Compound & Symmetry & System & Theory & Cell volume per atom [Å³/atom] & experimental value \\
\hline
Ni$_{4}$N & No. 215 & (001)-plane biaxial strain: +2% & GGA-PBE & 10.8 & - \\
LuF$_{3}$ & No. 165 & uniaxial strain ε = +1.2% along [0001] & GGA-PBEsol & 10.5 & - \\
Sc$_{2}$YAl$_{3}$N$_{6}$ & No. 12 & - & PET-OMat-S (machine-learned potential) & 11.0 & - \\
YIn3N4 & R-3m & - & MACE-MPA-0 (machine-learned potential) & 13.5 & - \\
BiSb$_{3}$Se$_{2}$Te$_{4}$ & No. 160 & - & PBE+D3(BJ) & 30.1 & - \\
NaLaHf$_{2}$O$_{6}$ & No. 121 & - & r²SCAN & 13.2 & - \\
GaInPSb & R3m & +1.6% uniaxial strain along [0001] & GGA-PBEsol & 27.2 & - \\
SnOS & No. 198 & - & GGA-PBE & 16.3 & - \\
cubic RbPbBr3 & Pm-3m & - & GGA-PBE & 42.7 & - \\
zinc-blende HfC & - & at p = 4 GPa & PET-MAD-S 1.6+D3(BJ) (machine-learned potential) & 15.3 & - \\
AuNi$_{2}$ & No. 139 & alternating spin-up and spin-down (110) planes & GGA-PBEsol & 12.6 & - \\
Ge$_{2}$SbAsTe$_{5}$ & No. 156 & - & rev-vdW-DF2 & 28.8 & - \\
NbMoC2 & Pmm2 & +0.5% biaxial strain in the (001) plane & GGA-PBEsol & 10.8 & - \\
berlinite (AlPO$_{4}$) & No. 152 & - & GGA-PBEsol & 13.2 & volume = 12.89 Å³/atom (diffraction) \\
BiTeCl & No. 186 & (0001)-plane biaxial strain: +1% & revPBE+D3(BJ) & 31.8 & - \\
hcp Au & P63/mmc & - & MACE-MPA-0 (machine-learned potential) & 18.1 & volume = 17.77 Å³/atom (diffraction) \\